With DFT-PBEsol, we obtain for ordered Ga₀.₈In₀.₂N [R3̄m, rhombohedral] (+0.5% isotropic strain within the (0001) plane) a V/N of 10.1 A^3/atom.
With PET-MAD-S 1.6 (machine-learned potential), we obtain for C₇GeSi₆Sn₂ [P3m1, trigonal] (-1% isotropic strain within the (0001) plane) a V/N of 12.6 A^3/atom.
With PET-OMAD-S (machine-learned potential), we obtain for In2PAs [R3m] (-1.2% biaxial strain in the (0001) plane) a V/N of 26.4 A^3/atom.
With DFT-PBEsol, we obtain for ordered Ba₀.₅Sr₀.₅PbO₃ [Imm2, orthorhombic] a V/N of 15.3 A^3/atom.
With vdW-DF-C09, we obtain for R-phase BFO a V/N of 12.1 A^3/atom. Experimentally, BiFeO3 (R3c) has a volume of 12.48 Å³/atom (diffraction).
With rVV10, we obtain for MoNbS₄ [P6̄m2, hexagonal] a V/N of 19.3 A^3/atom.
Calculations on ordered In₀.₅Ga₀.₅Se [I222, orthorhombic] (+1.2% isotropic strain within the (001) plane) with DFT (r2SCAN) yield a V/N of 26.5 A^3/atom.
With DFT-PBEsol, we obtain for Al₅Co₂Ru₃ [Cmmm, orthorhombic] a V/N of 12.5 A^3/atom.
Calculations on AgInSe₄Zn₂ [I4̄2m, tetragonal] with PET-OMAD-S (machine-learned potential) yield a V/N of 24.7 A^3/atom.
With PET-OMAD-S (machine-learned potential), we obtain for IrO₄Rh [Cmmm, orthorhombic] (under an applied pressure of 8 GPa) a V/N of 10.1 A^3/atom.
With MACE-MPA-0+D3(BJ) (machine-learned potential), we obtain for LiBiZr2O6 [Pmm2] a V/N of 14.5 A^3/atom.
Calculations on O₃TiY [R3̄c, rhombohedral] with DFT-PBEsol yield a V/N of 11.3 A^3/atom. Experimentally, O3TiY (Pnma) has a volume of 11.55 Å³/atom (293 K, diffraction).
With MACE-MPA-0 (machine-learned potential), we obtain for GeZnO2 [P3m1] a V/N of 14.9 A^3/atom.
With PBE+D3, we obtain for AgBrClLi [P4/mmm, tetragonal] (+2.4% isotropic strain within the (100) plane) a V/N of 21.8 A^3/atom.
With DFT (LDA), we obtain for scandium aluminate (ScAlO₃) [P6₃/mmc, hexagonal] a V/N of 10.0 A^3/atom. Measurements on ScAlO3 (Pnma) find a volume of 9.30 Å³/atom (293 K, diffraction).
Calculations on Nb3Ta3PtAl [R3] with DFT (r2SCAN) yield a V/N of 17.3 A^3/atom.
With DFT-PBEsol, we obtain for Co3Ni2Si10 [R-3m] (-1% uniaxial strain along [1-100]) a V/N of 12.6 A^3/atom.
Calculations on simple cubic Bi [Pm-3m] with DFT (LDA) yield a V/N of 32.8 A^3/atom. When Bi (R-3m) is measured, the volume is 35.07 Å³/atom (78 K, diffraction).
Calculations on ordered RbO₃I₀.₅Br₀.₅ [R3m, rhombohedral] (+1.5% isotropic strain within the (101̄0) plane) with DFT (r2SCAN) yield a V/N of 18.9 A^3/atom.
Calculations on ordered Hf₀.₅Zr₀.₅ [P6̄m2, hexagonal] (under an applied pressure of 1.5 GPa) with DFT (r2SCAN) yield a V/N of 22.6 A^3/atom.
Calculations on MgO₂Sn [P4mm, tetragonal] with MACE-MPA-0+D3(BJ) (machine-learned potential) yield a V/N of 17.1 A^3/atom.
Calculations on As₂B₅P₃ [R3m, rhombohedral] with DFT (LDA) yield a V/N of 12.1 A^3/atom.
Calculations on CuNbO₃ [R3̄c, rhombohedral] with SevenNet-l3i5 (machine-learned potential) yield a V/N of 11.4 A^3/atom. Measurements on CuNbO3 (C2/m) find a volume of 13.54 Å³/atom (diffraction).
With DFT-PBE, we obtain for Cu₃Sn [P6̄m2, hexagonal] (remark: doubtful: it relaxed to a cell whose proportions differ from the given one's by over 8%) a V/N of 15.8 A^3/atom. In experiments on Cu3Sn (Cmcm), the volume is 14.29 Å³/atom (293 K, diffraction).
Calculations on Ga4TeSe2S [P3m1] with DFT (LDA) yield a V/N of 24.0 A^3/atom.
With rigid-ion Morse (force field), we obtain for O₆Si₂Sn [C2, monoclinic] (under an applied pressure of 3 GPa) a V/N of 13.3 A^3/atom.
With DFT-PBE, we obtain for AlIn₂N₅Y₂ [Imm2, orthorhombic] (under an applied pressure of 6 GPa) a V/N of 12.5 A^3/atom.
With PBEsol+D3(BJ), we obtain for ordered AlP₀.₂₅As₀.₇₅ [Amm2, orthorhombic] a V/N of 21.7 A^3/atom.
Calculations on Pb2SSe [R-3m] (at 2 GPa) with DFT (LDA) yield a V/N of 25.0 A^3/atom.
Calculations on cuprite copper(I) oxide (+1.5% strain applied along the [001] axis) with PBE+D3(BJ) yield a V/N of 12.9 A^3/atom. In the lab, unstrained Cu2O (Pn-3m) shows a volume of 12.96 Å³/atom (diffraction).
Calculations on LaNiZn₂ [Cmmm, orthorhombic] (+2.4% strain applied along the [010] axis) with DFT-PBEsol yield a V/N of 18.8 A^3/atom.
With DFT-PBE, we obtain for Ga5P3As2 [R3m] (-1.5% uniaxial strain along [1-100]) a V/N of 21.8 A^3/atom.